DFT results

## AsF3 in Ama2
BEEF-vdW results
lowest optical phonon frequency at Γ (imaginary shown as negative): 35.87 cm⁻¹

## ScPtPdIn in F-43m
rev-vdW-DF2 results
lowest optical phonon frequency at Γ (imaginary shown as negative): 83.81 cm⁻¹

## SrPb2O2Br2 in C2/m
rVV10 results
lowest optical phonon frequency at Γ (imaginary shown as negative): 43.01 cm⁻¹

## V4AgCuC2 in P-6m2
PBEsol results
lowest optical phonon frequency at Γ (imaginary shown as negative): 61.37 cm⁻¹
phonon-limited basal-plane resistivity at 300 K: 32.64 μΩ·cm
phonon-limited electrical resistivity ρc at 300 K: 24.90 μΩ·cm
electron-phonon coupling strength λ: 0.457
mean free path le of conduction electrons at 300 K: 4.117 nm

## geversite (platinum diantimonide), biaxially strained by -2.25% in the (001) plane, cell otherwise fixed
r2SCAN results
lowest optical phonon frequency at Γ (imaginary shown as negative): 81.25 cm⁻¹

## K2NbRuO6 in Fm-3m
PBEsol results
lowest optical phonon frequency at Γ (imaginary shown as negative): 181.3 cm⁻¹
electron-phonon coupling strength λ: 0.151
mean free path le of conduction electrons at 300 K: 10.69 nm

## MoRh2Cu in Pmmm
HSE06 results
lowest optical phonon frequency at Γ (imaginary shown as negative): 128.3 cm⁻¹

## MnCo2In3 in Cmmm
r2SCAN results
lowest optical phonon frequency at Γ (imaginary shown as negative): 73.38 cm⁻¹

## Rb2SBr4I2 in C2/m
optB88-vdW results
lowest optical phonon frequency at Γ (imaginary shown as negative): 18.52 cm⁻¹

## K2Li2ThO4 in C2/m, biaxially strained by -2.25% in the (001) plane, cell otherwise fixed
PBEsol results
lowest optical phonon frequency at Γ (imaginary shown as negative): 78.52 cm⁻¹
mean clamped-ion dielectric constant: 3.264
directionally averaged long-wavelength refractive index: 1.807

## V2Co3 in Immm, under an applied pressure of 12 GPa
PET-OMAD-S (machine-learned potential) results
lowest optical phonon frequency at Γ (imaginary shown as negative): 121.3 cm⁻¹

## TiTa2V3C3 in P3m1
PBEsol results
lowest optical phonon frequency at Γ (imaginary shown as negative): -58.28 cm⁻¹

## SrCa2LaRh in P4/mmm
PBEsol results
lowest optical phonon frequency at Γ (imaginary shown as negative): 52.08 cm⁻¹

## ScAg2Ga2 in I4/mmm, on the lattice of YAg2Ga2
PET-MAD-S 1.6 (machine-learned potential) results
lowest optical phonon frequency at Γ (imaginary shown as negative): 67.69 cm⁻¹

## Ba4MgZn3Ge4 in I-42m
r2SCAN results
lowest optical phonon frequency at Γ (imaginary shown as negative): 62.48 cm⁻¹

## Sc2CdIn in Fm-3m
BEEF-vdW results
lowest optical phonon frequency at Γ (imaginary shown as negative): 111.9 cm⁻¹

## GeO2 in Ibam
PBEsol results
lowest optical phonon frequency at Γ (imaginary shown as negative): -89.86 cm⁻¹
mean clamped-ion dielectric constant: 2.993
directionally averaged long-wavelength refractive index: 1.730
expt.: GeO2 (P42/mnm): electronic permittivity = 4.1 (in the basal plane); GeO2 (amorphous): refractive index = 1.607 (at 589 nm)

## MgCdZn2O4 in I-42m
r2SCAN results
lowest optical phonon frequency at Γ (imaginary shown as negative): 111.9 cm⁻¹
orientation-averaged phonon thermal conductivity at 300 K: 14.78 W/m-K
κL (⊥ c, 300 K): 15.58 W/m-K
lattice contribution to the c-axis thermal conductivity at 300 K: 13.18 W/m-K
direction-averaged lattice contribution to the thermal conductivity at 300 K with every element isotopically pure: 15.51 W/m-K

## Ga2AlSb3 in Pmm2
PBEsol results
lowest optical phonon frequency at Γ (imaginary shown as negative): 41.78 cm⁻¹
orientation-averaged phonon thermal conductivity at 300 K: 28.53 W/m-K
direction-averaged lattice contribution to the thermal conductivity at 300 K with every element isotopically pure: 29.10 W/m-K

## Ta5Mo in C2/m
r2SCAN results
lowest optical phonon frequency at Γ (imaginary shown as negative): 106.6 cm⁻¹

## AuCd-type MoIr, +2% isotropic strain within the (001) plane
r2SCAN results
remark: doubtful: differences from other cells or methods may come from unequal k-meshes, smearings or other settings
lowest optical phonon frequency at Γ (imaginary shown as negative): 28.55 cm⁻¹

## Mo2Si in I4/mcm, +5.4% shear deformation between [100] and [001]
r2SCAN results
lowest optical phonon frequency at Γ (imaginary shown as negative): 138.7 cm⁻¹

## Ga2PN in P4/mmm, biaxially strained by +2.4% in the (001) plane, cell otherwise fixed
PBEsol results
lowest optical phonon frequency at Γ (imaginary shown as negative): -256.5 cm⁻¹

## Sr2IrSnN2 in Pmmm
MACE-MPA-0 (machine-learned potential) results
lowest optical phonon frequency at Γ (imaginary shown as negative): -42.40 cm⁻¹